Simulation summary

When Co₆GeSi₅ [Pmm2, #25] (under uniaxial strain of -1.5% in the [001] direction) is calculated with DFT (PBEsol), the lattice constant a is 2.743 Å, the lattice constant b is 3.424 Å, the lattice constant c is 14.12 Å, the density is 7.096 g/cm³, the mean distance to the nearest neighbour is 2.325 Å and the shortest distance from Ge to its first shell of neighbours is 2.359 Å.
When GaY₃As₄ [P3m1, #156] (pressure: 8 GPa) is calculated with DFT (PBE), the lattice constant a is 4.649 Å, the lattice constant c is 11.18 Å, the density is 5.048 g/cm³, the mean distance to the nearest neighbour is 2.684 Å and the mean distance from the As site to its first shell of neighbours is 2.714 Å.
When 4H diamond (C) [P6₃/mmc, #194] (under uniaxial strain of -0.8% in the [0001] direction) is calculated with PET-OMat-S (machine-learned potential), the volume is 5.7 Å³ per atom. In experiments on unstrained C (Fd-3m), the volume is 5.67 Å³/atom (323 K, diffraction).
When Ca₂Si₃C [R32, #155] (under uniaxial strain of +2.4% in the [11̄00] direction) is calculated with DFT (r2SCAN), the density of states within about 0.4 eV of the Fermi level is 0.253 states/eV per atom.
We ran DFT (PBE) on ZrNbPb₂O₆ [Fm3̄m, #225] (under uniaxial strain of +1% in the [110] direction) and found that its volume is 14.2 Å³ per atom.
We ran DFT (PBE) on geikielite (MgTiO3) [R-3] (+1% biaxial strain in the (0001) plane) and found that its volume is 10.7 Å³ per atom. Experimentally, unstrained MgTiO3 (R-3) has a volume of 10.25 Å³/atom (diffraction).
We ran HSE06@PBE on Al₂SeS [P3̄m1, #164] and found that its calculated band gap is 1.96 eV.
When VNbCN [P-6m2] is calculated with DFT (r2SCAN), the calculated band gap is 0.00 eV.
We ran MACE-MPA-0 (machine-learned potential) on CdHgSSe [P3m1] and found that its energy of formation is -0.41 eV per atom.
We ran SevenNet-0 (machine-learned potential) on CoFe₂Mn [C2/m, #12] (under uniaxial strain of -1.2% in the [100] direction) (remark: doubtful: it relaxed to a cell whose proportions differ from the given one's by over 8%) and found that its volume is 10.9 Å³ per atom.
When NiO [R3̄m, #166] is calculated with DFT-LDA, the largest spin moment on one atom is 1.188 μB. In the lab, it shows an ordered moment of 2 μB (rhombohedral, for Ni, neutron diffraction).
When Zr₂S₃Te [P3m1, #156] (same cell size and shape as Sn₂S₃Te) is calculated with optB88-vdW, the calculated band gap is 0.00 eV.
When ZrTi₃Si₈ [Cm, #8] is calculated with DFT (PBEsol), the density of states within about 0.4 eV of the Fermi level is 0.279 states/eV per atom.
When an isolated sheet of Mn₂S₂Se (same cell size and shape as Ti₂S₂Se) is calculated with DFT (PBE), the mean distance to the nearest neighbour is 2.317 Å, the height between the outermost atoms is 6.412 Å and the mean distance from the Mn site to its 4 nearest neighbours is 2.319 Å.
We ran MS2 on Fe3Ge [Fm-3m] and found that its density of states within about 0.2 eV of the Fermi level is 0.842 states/eV per atom, its mean Fermi velocity is 3.329 10⁵ m/s, its spin polarisation near the Fermi level is -34.49 % and its largest spin moment on one atom is 2.448 μB. Experimentally, Fe3Ge (Pm-3m) has an ordered moment of 2.2 μB (for Fe, by magnetisation measurements).
We ran DFT (PBEsol) on Li₂GeWSe₆ [R3, #146] (same cell size and shape as Li₂GeWS₆) and found that its mean distance to the nearest neighbour is 2.425 Å and its mean distance from the Se site to its 4 nearest neighbours is 2.522 Å.